Computed values

When wolframite indium tantalate is calculated with B3LYP, the a-axis length is 4.868 Å, the lattice constant b is 5.860 Å, the unit-cell edge length c is 5.214 Å and the lattice angle β is 91.31 °. Experiment gives InTaO4 (P2/c) a = 4.832 Å (powder XRD, on the paper's own axes).
We ran DFT (r2SCAN) on zinc-blende boron antimonide and found that its a-axis length is 5.248 Å.
We ran BEEF-vdW on Pb4(BO3)2(SO4) [P21/c] and found that its a-axis length is 7.134 Å, its lattice constant b is 16.292 Å, its unit-cell edge length c is 9.849 Å and its lattice angle β is 109.85 °.
We ran SCAN on cubic zirconium carbide and found that its a-axis length is 4.709 Å. When it is measured, a = 4.7 Å.
When cubic silver tungstate is calculated with hybrid DFT (HSE06), the a-axis length is 9.435 Å. When Ag2WO4 (Fd-3m) is measured, a = 9.35 Å (powder).
When half-Heusler ZrCoSb is calculated with PBE0, the a-axis length is 6.028 Å. As measured, ZrCoSb (F-43m) has a = 6.074 Å (300 K, powder XRD).
When magnesium tetraboride [Pnma] is calculated with r2SCAN+D3, the a-axis length is 5.449 Å, the lattice constant b is 4.363 Å and the unit-cell edge length c is 7.377 Å. As measured, MgB4 (Pnma) has a = 5.464, b = 4.428, c = 7.472 Å (diffraction, on the paper's own axes).
We ran r2SCAN0 on In2BP3O12 [P63/m] and found that its a-axis length is 8.182 Å and its unit-cell edge length c is 7.757 Å. Experiment gives it a = 8.17, c = 7.737 Å (293 K, diffraction).